Crystal; Space group; System; Theory; Remark; Result; measured
scacchite (MnCl2); R-3m; -; HSEsol; -; spin moment at the Mn site 4.47 Bohr magnetons; -
tantalum(III) chloride; #12; -; r²SCAN+D4; -; "lattice parameter along the a axis 6.172 angstrom; b lattice parameter 9.847 angstrom; unit cell dimension c 6.460 angstrom; unit-cell angle β 106.29 °"; -
potassium triniobate; #63; r2SCAN-optimized structure; G0W0 and the Bethe-Salpeter equation, for the lowest exciton, which may be dark or indirect; estimated for the indirect exciton, with the direct one at 4.03 eV; theoretical optical gap 3.82 eV; optical gap = 3.06 eV (solid-state synthesis, photocatalyst powder)
AgAuTe4; P2/c; -; rev-vdW-DF2; -; "lattice parameter along the a axis 8.949 angstrom; b lattice parameter 4.449 angstrom; unit cell dimension c 10.233 angstrom; unit-cell angle β 124.33 °"; b = 4.478 Å (X-ray structure refinement, on the paper's own axes)
AgPd(IO3)3; P-1; on the r2SCAN structure; r²SCAN with its own U and V; -; theoretical VBM–CBM gap 2.96 eV; -
dolerophanite (copper(II) oxysulfate); -; -; DFT-r2SCAN; -; average volume per atom 11.9 Å³ per atom; volume = 11.94 Å³/atom (diffraction)
caustic potash; #14; -; PBE+D3; -; "lattice parameter along the a axis 5.599 angstrom; b lattice parameter 3.945 angstrom; unit cell dimension c 7.890 angstrom; unit-cell angle β 110.96 °"; a = 5.947 Å (77 K, neutron powder diffraction, on the paper's own axes)
cotunnite (PbCl2); Pnma; -; rev-vdW-DF2; -; "lattice parameter along the a axis 7.599 angstrom; b lattice parameter 4.536 angstrom; unit cell dimension c 9.115 angstrom"; a = 7.605 Å (compiled crystal data, on the paper's own axes)
antifluorite dimagnesium germanide; -; r2SCAN-optimized structure; G₀W₀@r²SCAN; -; theoretical VBM–CBM gap 0.77 eV; band gap = 0.54 eV (antifluorite, 298 K, indirect)
rhombohedral antimony tritelluride; #166; -; r²SCAN0, Reuss's bound, as under hydrostatic pressure; -; compression modulus 16 GPa; bulk modulus = 40 GPa (equation of state with B' = 4.0)
γ'-MoC; P63/mmc; -; RPBE; -; average volume per atom 10.6 Å³ per atom; -
InBr; Cmcm; -; revTPSS; -; "lattice parameter along the a axis 4.478 angstrom; b lattice parameter 12.086 angstrom; unit cell dimension c 4.593 angstrom"; a = 4.46, b = 12.39, c = 4.73 Å (diffraction, on the paper's own axes)
PtTe; #166; -; HSEsol; -; "lattice parameter along the a axis 3.946 angstrom; unit cell dimension c 19.745 angstrom"; a = 3.961, c = 19.815 Å (ZrCl-type rhombohedral, 200 K, hexagonal setting, single crystal x-ray diffraction)
NiAs-type PtPb; -; -; PET-MAD (a learned potential that was trained on r²SCAN), at its own relaxed structure and not DFT's; -; E_f -0.30 eV/atom; formation enthalpy = -69.39 kJ/mol (high-temperature direct synthesis calorimetry)
mercury thiochromite; #227; -; BEEF-vdW; -; E_f -0.58 eV/atom; -
Pd2Si; P-62m; -; DFT-HSE06; -; E_f -0.83 eV/atom; formation enthalpy = -240 kJ/mol (298 K)
orthorhombic tungsten telluride; -; -; r²SCAN+rVV10; the same as without the splitting, since it is a metal in r²SCAN+rVV10; highest vibrational frequency at Γ including longitudinal-transverse optical splitting 240 cm^-1; -
rocksalt lanthanum monosulphide; #225; -; vdW-DF2; -; lattice parameter along the a axis 6.038 angstrom; a = 5.854 Å
lacunar spinel GaV₄S₈; #216; -; rev-vdW-DF2; -; magnetic moment 0.06 Bohr magnetons per atom; saturation moment per atom = 0.062 μB
MnPS3; C2/m; on the r2SCAN+rVV10 structure; G₀W₀@r²SCAN+U; -; theoretical Eg (direct) 3.68 eV; optical gap = 2.94 eV (with localised transitions between d levels at lower energies, at 5 K)
delafossite PdCrO₂; -; -; r²SCANh; -; average volume per atom 11.1 Å³ per atom; -
uranium trisilicide; #221; -; B3LYP; -; lattice parameter along the a axis 4.116 angstrom; a = 4.035 Å (Cu3Au type)
aluminium tungstate; #60; -; BEEF-vdW; -; theoretical VBM–CBM gap 4.50 eV; -
ferroelectric sodium nitrite; -; -; r²SCAN+D4, Reuss's bound, as under hydrostatic pressure; -; compression modulus 30 GPa; bulk modulus = 21.9 GPa (single crystal, X-ray diffraction in a diamond anvil cell)